Calculated properties

According to HSE12, ordered CsBaAs₀.₅Sb₀.₅ (space group No. 99) (P = 1 GPa) has a calculated band gap of 1.9 eV.
At the DFT (PBEsol) level, post-perovskite MgGeO₃ (under biaxial strain of +1% in the (100) plane, other dimensions fixed) (remark: without LO-TO splitting) shows a highest zone-center phonon frequency of 701 cm⁻¹. In the lab, unstrained MgGeO3 (R-3) shows a highest zone-centre phonon of 722 cm⁻¹ (powder, Raman and infrared spectroscopy).
At the DFT (LDA) level, 1T-HfTe₂ shows a lowest optical phonon at the zone centre (negative if imaginary) of 106.0 cm⁻¹.
At the DFT (PBEsol) level, NaCuHgSiSSe₃ (space group No. 1) shows a calculated band gap of 0.3 eV.
According to PET-OMAD-S (machine-learned potential), Li₃Sb (space group No. 71) has a volume of 17 Å³ per atom. Experiment gives Li3Sb (Fm-3m) a volume of 17.75 Å³/atom (diffraction).
At the rSCAN level, CsAlSi (space group No. 187) shows a formation energy of -0.1 eV per atom.
At the hybrid DFT (HSE06) level, AlB2-type HfB2 (space group P6/mmm) (+3% uniaxial strain along [11-20], other dimensions held) shows a calculated band gap of 0.0 eV. In the lab, unstrained HfB2 (P6/mmm) shows a band gap of 0 eV (a metal, no gap).
At the DFT (PBEsol) level, ordered TaMo₀.₅W₁.₅ (space group No. 65) shows a longitudinal speed of sound in a polycrystal of 4.950 km/s, a transverse speed of sound in a polycrystal of 2.526 km/s and an elastic Debye temperature of 333.2 K.
At the PET-MAD-S 1.6+D3(BJ) (machine-learned potential) level, ordered Rb₂S₀.₅Se₀.₅ (space group No. 123) (+1% equibiaxial strain in (001)) (remark: without LO-TO splitting) shows a highest zone-center phonon frequency of 162 cm⁻¹.
According to hybrid DFT (HSE06), CaTiF₆ (space group No. 225) has a calculated band gap of 7.0 eV.
According to AM05, Ti₆Ru₂CoNiCu₂ (space group No. 107) (remark: doubtful: it includes the strain energy of another functional's geometry) has a formation energy of -0.4 eV per atom.
At the MS-PBEl level, Ta₅Re (space group No. 123) shows a density of states within about 0.2 eV of the Fermi level of 0.815 states/eV per atom.
According to PET-OMAD-S (machine-learned potential), Ti₆PdIn (space group No. 200) has a bulk modulus of 121 GPa.
At the DFT (PBEsol) level, Ba2Cu3S5 (space group Cmmm) shows a density of states within about 0.2 eV of the Fermi level of 0.331 states/eV per atom, a shear modulus (Hill average) of 16.68 GPa, a Young's modulus (Hill average) of 45.36 GPa, a Poisson's ratio (Hill average) of 0.360, a longitudinal speed of sound in a polycrystal of 4.110 km/s and a transverse speed of sound in a polycrystal of 1.923 km/s.
According to hybrid DFT (HSE06), RbNa₂Sc₃S₆ (space group No. 8) has a density of 2.872 g/cm³, a mean distance to the nearest neighbour of 2.675 Å, a lattice constant a of 6.554 Å, a lattice constant b of 11.35 Å, a lattice constant c of 7.457 Å and a β of the conventional cell of 107.0 °.
At the DFT (r2SCAN) level, ordered CdGeP₁.₅Sb₀.₅ (space group No. 5) shows a formation energy of -0.1 eV per atom.
At the r²SCAN+D3(BJ)-ATM level, Na₃GaP₂O₈ (space group No. 12) shows a calculated band gap of 4.9 eV.
According to DFT (PBEsol), ordered Cd₀.₅Zn₀.₅Se₀.₅Te₀.₅ (space group No. 24) has a lowest optical phonon at the zone centre (negative if imaginary) of 43.60 cm⁻¹.
At the rSCAN level, Li₂AuInCl₆ (space group No. 146) (remark: doubtful: it includes the strain energy of another functional's geometry) shows a formation energy of -1.4 eV per atom.
According to DFT (r2SCAN), Co₄NiPd₃Si₄ (space group No. 121) has a density of states within about 0.4 eV of the Fermi level of 0.535 states/eV per atom, a spin polarisation near the Fermi level of -36.83 % and a largest spin moment on one atom of 1.406 μB.
According to DFT (PBEsol), CsRbLi2BrCl3 (space group Cm) has a lowest optical phonon at the zone centre (negative if imaginary) of 32.30 cm⁻¹.
At the PET-OMat-S (machine-learned potential) level, NiBi₂ (space group No. 12) (+1.6% strain applied along the [001] axis) shows an energy relative to the unstrained cell of 1.118 meV/atom and a uniaxial stress, positive in tension of 0.907 GPa.
According to mTASK, AlAsSnSe (space group P3m1) has a hole mass (harmonic mean over directions) of 0.502 m_e.
According to WC, AgPd₂Sn (space group No. 99) (remark: doubtful: it includes the strain energy of another functional's geometry) has a formation energy of -0.2 eV per atom.